Calculated properties

In experiments on RuB2 (Pmmn), the volume is 8.97 Å³/atom (diffraction).
Task: estimate the MACE-MPA-0 (machine-learned potential) result for orthorhombic RuB2.
Answer: V/N 8.9 A^3/atom

Q: What does PBE give for tetragonal Rb2PdHgI6 (I4/mmm)?
A: The V/N is 43.6 A^3/atom.

Q: What does SevenNet-l3i5+D3(BJ) (machine-learned potential) give for In2Ga4SeS5 (Cm)?
A: The V/N is 23.8 A^3/atom.

Task: estimate the PBEsol result for Ag2Ga2SeS3 (C2).
Answer: V/N 22.0 A^3/atom

When PbI2 (R-3m) is measured, the volume is 41.84 Å³/atom (diffraction).
Task: estimate the LDA result for 6R-PbI2.
Answer: V/N 39.4 A^3/atom

Task: estimate the PET-OMat-S (machine-learned potential) result for rhombohedral ordered AgSbSe1.75S0.25 (R3m).
Answer: V/N 23.9 A^3/atom

Q: What does r2SCAN give for CsCl-type YCu?
A: The V/N is 20.8 A^3/atom.

Task: estimate the vdW-DF2 result for orthorhombic ordered TiNCl0.75Br0.25 (Fmm2).
Answer: V/N 18.4 A^3/atom